Computed values

LiZn [Pm3̄m] was studied in PBEsol (remark: doubtful), where its average vF equals 10.49 10⁵ m/s.
titanium disulfide [P3̄m1] (+2.25% strain applied along the [112̄0] axis) was studied in PBE+D3(BJ), where its average vF equals 3.180 10⁵ m/s, its energy difference ΔE with respect to the unstrained lattice equals 3.472 meV atom⁻¹ and its axial stress under uniaxial loading (tensile positive) equals 2.951 GPa.
Heusler TiCo2Sn [Fm-3m] was studied in LDA, where its average vF equals 2.007 10⁵ m/s and its highest spin magnetic moment among all atomic sites equals 0.861 μB. Measurements on TiCo2Sn (Fm-3m) find an ordered moment of 1.03 μB (for Co, Moment per Co).
Within rSCAN, AlSn [P3m1] (remark: doubtful) is found to have an average vF of 9.915 10⁵ m/s.
Within r²SCAN+rVV10, ZrVN₂ [P6̄m2] (remark: doubtful) is found to have an average vF of 3.127 10⁵ m/s.
Within PBE, MoSiC₂ [P3m1] is found to have an average vF of 3.654 10⁵ m/s, a shear modulus (VRH average) of 101.5 GPa, a Young's modulus (Voigt–Reuss–Hill average) of 262.7 GPa, an elastic constant C11 of 359.6 GPa, an elastic constant C12 of 140.0 GPa and an elastic constant C13 of 118.0 GPa.
AgSn [P3m1] was studied in r²SCAN+D3(BJ), where its average vF equals 11.63 10⁵ m/s.
Within r²SCAN, InGaNAs [P3m1] (remark: doubtful) is found to have an average vF of 3.409 10⁵ m/s.